{"compound": "In8Al", "space_group": "I4/mmm", "method": "PBEsol", "lattice constant a [Å]": 10.11, "lattice constant c [Å]": 4.342, "density [g/cm³]": 7.080, "mean distance to the nearest neighbour [Å]": 3.184}
{"compound": "FeBaSeO6", "space_group": "P312", "method": "LDA", "remark": "doubtful: it includes the strain energy of another functional's geometry", "formation energy [eV/atom]": -1.8}
{"compound": "PtRh2Mg6", "space_group": "P-3m1", "system": "+1% equibiaxial strain in (0001)", "method": "PET-OMAD-S (machine-learned potential)", "energy relative to the unstrained cell [meV/atom]": 1.976, "mean in-plane stress, positive in tension [GPa]": 1.877}
{"compound": "Ca2PH", "space_group": "P4/nmm", "method": "PET-OMat-S (machine-learned potential)", "shear modulus (Hill average) [GPa]": 32.55, "Young's modulus (Hill average) [GPa]": 80.63, "elastic constant C11 [GPa]": 77.70, "elastic constant C12 [GPa]": 44.49, "elastic constant C13 [GPa]": 19.63, "elastic constant C33 [GPa]": 145.0}
{"compound": "CaIr2In2", "space_group": "I4/mmm", "method": "SevenNet-0 (machine-learned potential)", "volume [Å³/atom]": 22}
{"compound": "wurtzite gallium(III) phosphide", "system": "under +2.25% shear between [1-100] and [11-20]", "method": "HSE06", "calculated smallest direct gap [eV]": 2.089, "hole mass (harmonic mean over directions) [m_e]": 0.292, "energy relative to the unstrained cell [meV/atom]": 1.854, "shear stress [GPa]": 1.307, "experimental value": "GaP (wurtzite, P63mc): band gap 2.13 eV (nanostructure, 4 K); unstrained GaP (phase not stated): hole mass 0.6 m_e (4 K)"}
{"compound": "CrCa2O4", "space_group": "I4/mmm", "system": "under +1.5% shear between [110] and [001]", "method": "optPBE-vdW", "density of states within about 0.2 eV of the Fermi level [states/eV per atom]": 0.371, "spin polarisation near the Fermi level [%]": 90.84, "largest spin moment on one atom [μB]": 1.783, "energy relative to the unstrained cell [meV/atom]": 0.703, "shear stress [GPa]": 1.258}
{"compound": "Cs2InBiI6", "space_group": "Fm-3m", "system": "+1.5% biaxial strain in the (111) plane", "method": "PBEsol", "energy relative to the unstrained cell [meV/atom]": 0.873, "mean in-plane stress, positive in tension [GPa]": 0.216}
{"compound": "TiAl2MnO6", "space_group": "R3", "system": "+0.5% equibiaxial strain in (0001)", "method": "AM05", "remark": "not the ground state", "net magnetic moment [μB/atom]": 0.5}
{"compound": "Al6Ta5", "space_group": "Cmmm", "method": "PET-MAD-S 1.6 (machine-learned potential)", "volume [Å³/atom]": 16}
{"compound": "La6LuSe8", "space_group": "Fm-3m", "method": "HSE06", "volume [Å³/atom]": 29}
{"compound": "SnZnSe", "space_group": "R3m", "method": "r2SCAN", "remark": "doubtful: it relaxed to a cell whose proportions differ from the given one's by over 8%", "volume [Å³/atom]": 34}